Computed values

PBE+D3(BJ) run on rhombohedral AlGaSe2Te (space group No. 160) finished: lowest optical-branch frequency at the BZ center (negative for an imaginary mode) = -56.87 1/cm
MACE-MPA-0 (machine-learned potential) run on cubic BaSrTiSnO6 (space group No. 216) finished: volume = 13.4 Å^3/atom
DFT (PBE) run on tetragonal Pt4AgCuIn2 (space group No. 123) finished: volume = 16.6 Å^3/atom
DFT-LDA run on cubic ZrIr4Zn (space group No. 216), under 4.5 GPa pressure finished: near-Fermi-level density of states (DOS, window half-width ≈ 0.2 eV) = 0.776 states/eV per atom
DFT (PBE) run on CrCTe (space group Pmn21), +1% biaxial strain in the (010) plane finished: volume = 15.6 Å^3/atom
SevenNet-l3i5 (machine-learned potential) run on orthorhombic CaCuOTe (space group No. 47) finished: formation energy = -0.75 eV/atom
HSE06@PBE run on Ga2SeS, sheet (remark: doubtful) finished: electron affinity χ = 3.56 eV
HSE06@PBE run on rhombohedral SnSb2O6 (space group No. 146), +1% axial strain in the [11-20] direction finished: theoretical energy band gap = 2.26 eV
GFN1-xTB (tight binding) run on PbSi5C6 (space group P3m1) finished: volume = 12.2 Å^3/atom
PBE+D3(BJ) run on monoclinic PdPt3Te4 (space group No. 8), +2% biaxial strain parallel to (010) finished: near-Fermi-level density of states (DOS, window half-width ≈ 0.2 eV) = 0.517 states/eV per atom, energy difference ΔE with respect to the unstrained lattice = 5.156 meV per atom, mean in-plane normal stress in the tension-positive convention = 1.749 GPa
revPBE+D3 run on orthorhombic In3PSb2 (space group No. 44), +0.75% axial strain in the [100] direction finished: theoretical energy band gap = 0.00 eV
r2SCAN meta-GGA run on rhombohedral ZnCdGeSiO6 (space group No. 146), +3% axial strain in the [0001] direction (remark: doubtful) finished: directional harmonic mean hole mass ⟨1/mh*⟩⁻¹ = 2.386 m0
revTPSS run on orthorhombic ZnSn2O5 (space group No. 63) (remark: doubtful: it includes the strain energy of another functional's geometry) finished: formation energy = -1.63 eV/atom
HSE06@PBE run on orthorhombic Li2GeO3 (space group No. 36), +1% biaxial strain parallel to (010) finished: theoretical energy band gap = 5.34 eV [measured: unstrained Li2GeO3 (Cmc21): optical gap = 6.0 eV]
rigid-ion Morse (force field) run on orthorhombic Ba2SrTi3O9 (space group No. 65), -2% biaxial strain parallel to (001) finished: volume = 12.4 Å^3/atom
HSE06@PBE run on Cs2NaYCl6 (space group Fm-3m) finished: theoretical energy band gap = 6.74 eV
SevenNet-l3i5 (machine-learned potential) run on hexagonal CsW3O9 (space group No. 191), -1% axial strain in the [0001] direction finished: volume = 14.6 Å^3/atom
MACE-MPA-0 (machine-learned potential) run on tetragonal Co3Ni3Cd2C2 (space group No. 99) finished: GH = 68.98 GPa, E_VRH = 182.2 GPa, energy relative to the ordered Pmmm structure = -10.40 meV per atom, Poisson's ratio νH in the Hill approximation = 0.321, longitudinal acoustic velocity (polycrystalline average) = 5.454 km s⁻¹, shear sound speed (polycrystalline) = 2.803 km s⁻¹
PET-OMAD-S (machine-learned potential) run on cubic Pt (space group No. 225) finished: bulk elastic modulus = 264 GPa [measured: bulk modulus = 278.3 GPa (298 K, isothermal)]
MACE-MPA-0 (machine-learned potential) run on half-Heusler LaPtBi (space group F-43m) finished: volume = 27.9 Å^3/atom
GW (G0W0 from PBE) run on beta-GaN, +0.8% axial strain in the [001] direction finished: theoretical energy band gap = 2.38 eV [measured: unstrained GaN (zincblende, F-43m): band gap = 3.28 eV]
r2SCAN meta-GGA run on GeWO5 (space group I4mm) finished: formation energy = -1.85 eV/atom
DFT (PBEsol) run on monoclinic BiSbS3 (space group No. 5), +2% biaxial strain parallel to (001) finished: directional harmonic mean hole mass ⟨1/mh*⟩⁻¹ = 0.690 m0, energy difference ΔE with respect to the unstrained lattice = 2.113 meV per atom, mean in-plane normal stress in the tension-positive convention = 0.704 GPa
PET-MAD-S 1.6 (machine-learned potential) run on Ta6CN5 (space group P2/m) finished: volume = 10.8 Å^3/atom